{"formula": "C6H4ClN3", "sg": "P-1, no. 2", "case": "at 0.5 GPa", "xc": "r²SCAN+D3(BJ)", "V/N [Å³/atom]": 10.1, "measured": "C6H4ClN3 (P-1) at ambient pressure: volume = 10.63 Å³/atom (100 K, diffraction)"}